Simulation summary

Measurements on unstrained C (diamond, Fd-3m) find a refractive index of 2.42 (at 514.5 nm). Within r²SCAN+rVV10, 3R graphite (C) (uniaxial strain ε = +1% along [0001]) is found to have a reflectance at 589 nm of 27.12 %, a refractive index at 589 nm of 2.518, an extinction coefficient at 589 nm of 1.202, a refractive index at 193 nm of 0.840 and an extinction coefficient at 193 nm of 0.622.

RuSn2 intermetallic (space group Fm-3m) was studied in PBEsol+SOC, where its density of states within about 0.2 eV of the Fermi level equals 0.834 states/eV per atom and its mean Fermi velocity equals 4.749 10⁵ m/s.

Within HSE06, PtIrNi intermetallic (space group P3m1) (remark: doubtful) is found to have an energy of formation of -0.1 eV per atom.

Within WC, In2NbVO8 (indium niobium vanadium oxide) (space group P2) (remark: doubtful: it includes the strain energy of another functional's geometry) is found to have an energy of formation of -2.2 eV per atom.

Zr4AlIn intermetallic (space group Pm) was studied in HSE12s, where its calculated band gap equals 0.0 eV.

Within r2SCAN, In3AlN3As (space group Pm) (+2.4% biaxial strain in the (100) plane) is found to have a lattice constant a of 5.785 Å, a lattice constant b of 3.757 Å, a lattice constant c of 6.430 Å, a density of 5.805 g/cm³, a mean distance to the nearest neighbour of 2.111 Å and a shortest distance from As to its first shell of neighbours of 2.413 Å.

When CdSnAs2 (I-42d) is measured, the Young's modulus is 75.3 GPa. Within PBEsol, chalcopyrite CdSnAs2 (space group I-42d) is found to have a shear modulus (Hill average) of 23.90 GPa, a Young's modulus (Hill average) of 62.60 GPa, an elastic constant C11 of 75.74 GPa, an elastic constant C12 of 44.66 GPa, an elastic constant C13 of 44.46 GPa and an elastic constant C33 of 74.46 GPa.

Within TM, SiGe3 (space group I-42d) (remark: doubtful: it includes the strain energy of another functional's geometry) is found to have an energy of formation of 0.0 eV per atom.

Mo2IrAg2Pt3 intermetallic (space group Pmm2) (lattice fixed to that of Mo2IrCo2Pt3) was studied in v2-sregTM, where its calculated band gap equals 0.0 eV.

Within mBEEF, Cs2KGaF6 (cesium potassium gallium fluoride) (space group Fm-3m) (uniaxial strain ε = +2% along [001]) is found to have a calculated smallest direct gap of 7.288 eV.

InGa4AlAs6 (space group Pmm2) was studied in r2SCAN, where its volume equals 24 Å³ per atom.

Within rVV10, C4H5NO4Se (space group P-1) (uniaxial strain ε = +0.8% along [010]) is found to have a longest distance from O to its first shell of neighbours of 1.635 Å.

Sc3Pd2Al4 intermetallic (space group P-6) was studied in r2SCAN, where its density equals 4.712 g/cm³, its mean distance to the nearest neighbour equals 2.666 Å, its lattice constant a equals 7.257 Å, its lattice constant c equals 3.521 Å and its mean distance from the Al site to its first shell of neighbours equals 2.735 Å.

Within HSE06, Cs2CdF4 (cesium cadmium fluoride) (space group I4/mmm) (lattice fixed to that of Cs2MnF4) is found to have a shear modulus (Hill average) of 16.17 GPa, a Young's modulus (Hill average) of 43.85 GPa, an elastic constant C11 of 97.91 GPa, an elastic constant C12 of 33.84 GPa, an elastic constant C13 of 30.94 GPa and an elastic constant C33 of 73.57 GPa.

Within HSE06, Cr3Si-type Nb3Si (uniaxially strained by +2.4% along [001], zero transverse strain) is found to have a density of states within about 0.2 eV of the Fermi level of 0.761 states/eV per atom.

In the lab, InAs (wurtzite, P63mc) shows a band gap of 0.44 eV (nanostructure, 300 K, polarized photocurrent spectroscopy). Within PBEsol, wurtzite InAs (space group P63mc) (+2% uniaxial strain along [0001]) is found to have a calculated band gap of 0.0 eV.

Within PBEsol, HfPd5Al4 intermetallic (space group P4/mmm) (remark: without LO-TO splitting) is found to have a top optical phonon of 324 cm⁻¹.

SrMg2Cu intermetallic (space group Cmcm) was studied in PBEsol, where its reflectance at 589 nm equals 69.67 %, its refractive index at 589 nm equals 2.118, its extinction coefficient at 589 nm equals 4.268, its refractive index at 193 nm equals 0.629 and its extinction coefficient at 193 nm equals 1.250.

Ga4AlP5 (space group I-4m2) (at 4.5 GPa) was studied in r2SCAN, where its lattice constant a equals 3.800 Å, its lattice constant c equals 26.83 Å, its density equals 3.949 g/cm³, its mean distance to the nearest neighbour equals 2.325 Å, its shortest distance from P to its first shell of neighbours equals 2.324 Å and its longest distance from P to its first shell of neighbours equals 2.329 Å.

Within r2SCAN, Ni3Ga intermetallic (space group I4/mmm) (remark: doubtful: the average over energy may be far from the value at the Fermi level itself, and can even change the other way) is found to have a density of states within about 0.2 eV of the Fermi level of 1.319 states/eV per atom.

TiTaMo5 intermetallic (space group Fmm2) was studied in r2SCAN, where its energy of formation equals -0.1 eV per atom.

MgAuP (magnesium gold phosphide) (space group P6_3/mmc) was studied in sX-LDA, where its density of states within about 0.2 eV of the Fermi level equals 0.125 states/eV per atom.

Within PBEsol+DMFT, V4N3 (space group R-3m) is found to have a largest lasting moment of a d shell in the paramagnet of 0.386 μB, a largest instantaneous moment of a d shell of 1.789 μB and a mass enhancement of the quasiparticles of 1.418.

Within r²SCAN+D3(BJ), C20H14N2 (space group P-1) (at 3 GPa) is found to have a hole mass (harmonic mean over directions) of 2.451 m_e.

Within v2-sregTM, Sn2MnTe4 (space group R-3m) is found to have a density of states within about 0.2 eV of the Fermi level of 0.420 states/eV per atom, a spin polarisation near the Fermi level of 41.17 % and a largest spin moment on one atom of 3.887 μB.

Measurements on unstrained VAu4 (I4/m) find an ordered moment of 1 μB (for V, pulsed-field magnetization). VAu4 intermetallic (space group C2/m) (+3% (100) biaxial strain) was studied in HSE06, where its density of states within about 0.4 eV of the Fermi level equals 0.236 states/eV per atom, its largest spin moment on one atom equals 2.568 μB, its energy relative to the unstrained cell equals 12.91 meV/atom and its mean in-plane stress, positive in tension equals 3.777 GPa.

Ni2O3 (nickel oxide) (space group R-3m) (external pressure of 4.5 GPa) was studied in r²SCAN+rVV10, where its calculated band gap equals 0.0 eV.

Mg2HgCdTe4 (magnesium mercury cadmium telluride) (space group P3m1) was studied in SevenNet-0 (machine-learned potential), where its energy of formation equals -0.6 eV per atom.

V4Ru8Ga3Si (vanadium ruthenium gallium silicide) (space group Pmmm) (uniaxial strain ε = -2% along [010]) was studied in r2SCAN, where its longest distance from Si to its first shell of neighbours equals 2.559 Å and its mean transverse strain equals 0.610 %.

Hg3STe2 (space group P3m1) was studied in HSE06, where its volume equals 32 Å³ per atom.

Mg3Nb6O11 (magnesium niobium oxide) (space group P-3m1) was studied in MN12-SX, where its calculated smallest direct gap equals 1.832 eV.

SiH8 (space group I-4m2) (at 1 GPa) was studied in PET-OMAD-S+D3(BJ) (machine-learned potential), where its lowest optical phonon at the zone centre (negative if imaginary) equals 94.51 cm⁻¹.